Simulation summary

Q: What does TPSS give for rhombohedral ordered CdS0.5Se0.5 (R-3m, rhombohedral)?
A: The energy relative to the P4/mmm structure is -7.43 meV/atom.

Task: estimate the LDA result for trigonal VSnS2Se2 (P3m1, trigonal) (-1.6% isotropic strain within the (0001) plane).
Answer: net moment 0.17 μB per atom

Task: estimate the GGA-PBEsol result for rhombohedral Ti7CN6 (R-3m, rhombohedral) (-2.4% strain applied along the [1-100] axis).
Answer: volume 9.3 Å³ per atom

Task: estimate the WC result for hexagonal NbWSi (P-62m, hexagonal).
Answer: bulk modulus 244 GPa

Task: estimate the PBE+D3(BJ) result for γ-InSe (at 4.5 GPa).
Answer: volume 26.2 Å³ per atom

Q: What does r2SCAN+rVV10 give for C15 CaPd2 (Fd-3m, cubic)?
A: The density of states within about 0.2 eV of the Fermi level is 0.511 states/eV per atom.

Q: What does GGA-PBE give for NiS (Fm-3m) (+1.5% uniaxial strain along [111]) (remark: doubtful)?
A: The density of states within about 0.4 eV of the Fermi level is 0.678 states/eV per atom.

As measured, unstrained NbC0.5 (alloy, orthorhombic) has a band gap of 0 eV (a metal, no gap).
Q: What does GGA-PBE give for Nb2C (P-3m1) (+0.75% uniaxial strain along [11-20])?
A: The calculated band gap is 0.00 eV.

Q: What does GGA-PBE give for B2 TaRu (Pm-3m, cubic)?
A: The density of states within about 0.2 eV of the Fermi level is 1.554 states/eV per atom.

Task: estimate the rSCAN result for rhombohedral ordered Hf0.5Ti0.5Se2 (R-3m, rhombohedral) (at 6 GPa).
Answer: density of states within about 0.2 eV of the Fermi level 0.490 states/eV per atom

Task: estimate the r²SCAN result for orthorhombic TaW (Cmmm, orthorhombic) (-3% strain applied along the [010] axis).
Answer: longest distance from W to its first shell of neighbours 2.815 Å and mean transverse strain 1.183 %

Q: What does GGA-PBEsol give for trigonal NbMoN2 (P-3m1, trigonal) (-1.5% isotropic strain within the (0001) plane)?
A: The volume is 9.9 Å³ per atom.

Task: estimate the PET-OMAD-S (machine-learned potential) result for orthorhombic HfZrTi2Si4 (Pmmm, orthorhombic) (at 12 GPa).
Answer: volume 14.4 Å³ per atom

Task: estimate the GGA-PBEsol result for orthorhombic Sn2CGe (Pmm2, orthorhombic) (at 3 GPa).
Answer: density of states within about 0.2 eV of the Fermi level 0.283 states/eV per atom and mean Fermi velocity 7.903 10⁵ m/s

Experimentally, unstrained PbSe (rocksalt, Fm-3m) has a smallest direct gap of 0.29 eV (300 K).
Task: estimate the LDA result for rock-salt PbSe (Fm-3m) (+2% uniaxial strain along [110]) (remark: doubtful: the gap is so narrow that the bands may be crossed or inverted).
Answer: calculated smallest direct gap 0.260 eV

Task: estimate the GGA-PBE result for InGa2AlO6 (R3).
Answer: static permittivity 15.0

When unstrained Ge (4-layer polytype, P63/mmc) is measured, the highest zone-centre phonon is 299 cm⁻¹ (powder, Raman).
Task: estimate the SevenNet-l3i5 (machine-learned potential) result for 2H-Ge (+1.2% isotropic strain within the (0001) plane) (remark: without LO-TO splitting).
Answer: top optical phonon 217 cm⁻¹

Q: What does LDA give for orthorhombic ordered Ge0.125Si0.875 (Pmm2, orthorhombic) (remark: without LO-TO splitting)?
A: The top optical phonon is 512 cm⁻¹.

Task: estimate the GGA-PBE result for rhombohedral ordered SnS0.5Se0.5 (R-3m, rhombohedral).
Answer: energy of formation -0.41 eV per atom

Task: estimate the PET-OMAD-S (machine-learned potential) result for tetragonal SnCd2Se3 (I4/mmm, tetragonal) (-2.4% isotropic strain within the (100) plane).
Answer: volume 23.0 Å³ per atom

Q: What does LDA give for tetragonal CrMoO6 (P4/mmm, tetragonal) (at 7.5 GPa) (remark: doubtful)?
A: The density of states within about 0.2 eV of the Fermi level is 0.443 states/eV per atom.

Q: What does PW91 give for tetragonal BaSrHfZrO6 (P4_2/mmc, tetragonal) (remark: doubtful: it includes the strain energy of another functional's geometry)?
A: The energy of formation is -3.35 eV per atom.

Q: What does GFN1-xTB (tight binding) give for orthorhombic InAl2P2As (Imm2, orthorhombic)?
A: The elastic Debye temperature is 323.4 K.

Task: estimate the r²SCAN result for BaSrTi2Se6 (P4/mmm) (at 2 GPa) (remark: doubtful).
Answer: density of states within about 0.2 eV of the Fermi level 0.268 states/eV per atom

Task: estimate the r²SCAN result for orthorhombic Na2CaVF7 (Imma, orthorhombic).
Answer: largest spin moment on one atom 1.850 μB

Q: What does rev-vdW-DF2 give for PbSn3O4 (Cm)?
A: The lattice constant a is 5.120 Å, the lattice constant b is 4.714 Å, the lattice constant c is 12.05 Å, the density is 7.163 g/cm³, the mean distance to the nearest neighbour is 2.169 Å and the β of the conventional cell is 91.33 °.

Task: estimate the AM05 result for AuCuV2Se4 (P-6m2).
Answer: density of states within about 0.2 eV of the Fermi level 0.508 states/eV per atom

Experiment gives AgMg (Pm-3m) a bulk modulus of 64.8 GPa (beta', single crystal, 350 K, from single-crystal elastic constants).
Task: estimate the PBEsol+D3(BJ) result for B2 AgMg.
Answer: bulk modulus 84 GPa

Experiment gives SnS (Pnma) a bulk modulus of 38.68 GPa (polycrystal, 97% dense, ultrasonic speeds).
Q: What does AM05 give for rock-salt SnS?
A: The bulk modulus is 60 GPa.

Q: What does PET-OMat-S (machine-learned potential) give for monoclinic ordered Hf0.5Ti0.5O2 (P2_1, monoclinic) (+2% strain applied along the [001] axis)?
A: The volume is 10.9 Å³ per atom.

Q: What does r²SCAN give for MoWO6 (P4mm) (+2.25% biaxial strain in the (001) plane)?
A: The calculated band gap is 0.42 eV.

As measured, BiOI (P4/nmm) has a volume of 24.34 Å³/atom (295 K, diffraction).
Q: What does PBE+D3(BJ) give for tetragonal BiOI?
A: The volume is 24.4 Å³ per atom.